Calculated properties

1. hexagonal HfB₂: PBEsol mean atomic volume 9.7 Å³ per atom [lab value: volume 9.90 Å³/atom (diffraction)]